DFT results

Compound, Space group, Case, experiment, Theory, Remark, Result
EuOsC2, Cmcm, -, -, PBE+U, -, formation energy 0.12 eV/atom
Co3Si5Zn, P3m1, (0001) plane strained biaxially by +2.4%, -, PET-OMAD-S (machine-learned potential), -, "energy relative to the unstrained cell 12.45 meV/atom; mean in-plane stress, positive in tension 6.211 GPa"
lanthanum aluminate, P-3m1, -, "LaAlO3 (R-3c): refractive index = 2 (single crystal, at 611 nm); LaAlO3 (perovskite, R-3c): electronic permittivity = 4.51 (single crystal, FTIR reflectivity with factorized TO-LO fit)", GGA-PBEsol, -, lowest optical phonon at the zone centre (negative if imaginary) -129.2 cm⁻¹; mean electronic relative permittivity 4.949; long-wavelength refractive index (mean over directions) 2.225; birefringence (extraordinary less ordinary index) -0.166
lanthanum scandate, P21/m, at the lattice parameters of LaYO3, unstrained LaScO3 (Pnma): static permittivity = 30 (298 K), GGA-PBEsol, -, static dielectric constant 21.8
BaFe2OS2, Pmmn, -, -, SevenNet-0 (machine-learned potential), -, volume 22.7 Å³/atom
B1 indium nitride, -, (001) plane strained biaxially by -1.5%, unstrained InN (P63mc): volume = 15.39 Å³/atom (diffraction), MACE-MPA-0 (machine-learned potential), -, volume 12.7 Å³/atom
Mo3Pt2RuSi3, P3m1, at the lattice parameters of Mo3RuNi2Si3, -, GGA-PBE, -, mean distance to the nearest neighbour 2.420 Å; mean distance from the Pt site to its 8 nearest neighbours 2.493 Å
ferroelectric cesium dihydrogen phosphate, -, (001) plane strained biaxially by -2.4%, unstrained CsH2PO4 (P21): volume = 14.64 Å³/atom (diffraction), PET-OMat-S (machine-learned potential), -, volume 15.1 Å³/atom
Hf3Ni4, R-3, -, -, PET-OMat-S (machine-learned potential), -, formation energy -0.50 eV/atom
AlVAs2I2, Cm, -, -, SCAN, -, density of states within about 0.2 eV of the Fermi level 0.145 states/eV per atom; spin polarisation near the Fermi level -10.05 %; largest spin moment on one atom 1.094 μB
ordered Ge1.5Si1.5N4, R-3m, (0001) plane strained biaxially by +1.5%, -, SevenNet-0 (machine-learned potential), -, "energy relative to the unstrained cell 8.322 meV/atom; mean in-plane stress, positive in tension 9.213 GPa"
NaCuB2Te4, I422, -, -, GGA-PBEsol, -, volume 21.4 Å³/atom
B2 RuAl, Pm-3m, at 12 GPa, RuAl (Pm-3m) at ambient pressure: melting point = 2306 K, r²SCAN, -, density of states within about 0.2 eV of the Fermi level 0.706 states/eV per atom; mean Fermi velocity 6.149 10⁵ m/s; melting point 3181 K
LuYAl2O6, P4/mmm, -, -, GGA-PBE, -, volume 10.1 Å³/atom
Al2Si2Sr, P-3m1, P = 2 GPa, -, MACE-MPA-0 (machine-learned potential), -, volume 21.9 Å³/atom
ordered Hf0.5Ti0.5O2, I41md, "(001) biaxial strain, ε_∥ = +2.25%, ε_⊥ = 0", -, TPSS, doubtful, electron effective mass 1.44 m_e
zinc sulfide, F-43m, at the lattice parameters of ZnSe, -, GGA-PBEsol, -, mean distance to the nearest neighbour 2.440 Å; mean distance from the S site to its 4 nearest neighbours 2.440 Å
AlRu8Ta3, R3m, -, -, r²SCAN, -, formation energy -0.03 eV/atom
ordered Na0.5Li0.5VO2, P-3m1, -, -, DFT-LDA, -, hole mass (harmonic mean over directions) 0.910 m_e
InGaO3, C2/m, at 8 GPa, InGaO3 (P63/mmc) at ambient pressure: volume = 11.42 Å³/atom (diffraction), MACE-MPA-0 (machine-learned potential), -, volume 11.3 Å³/atom
AuPd, R-3m, (0001) plane strained biaxially by +2.25%, -, GGA-PBEsol, -, strain normal to the (0001) plane -2.189 %
ordered Sn1.5Ge1.5N4, P-6, -, -, PET-OMAD-S+D3(BJ) (machine-learned potential), -, volume 13.7 Å³/atom
AlNZr2 MAX phase, -, (0001) plane strained biaxially by -1%, -, PET-MAD-S 1.6 (machine-learned potential), -, volume 16.2 Å³/atom
As2MgO5, Cmcm, -, -, SCAN, doubtful, density of states within about 0.4 eV of the Fermi level 0.169 states/eV per atom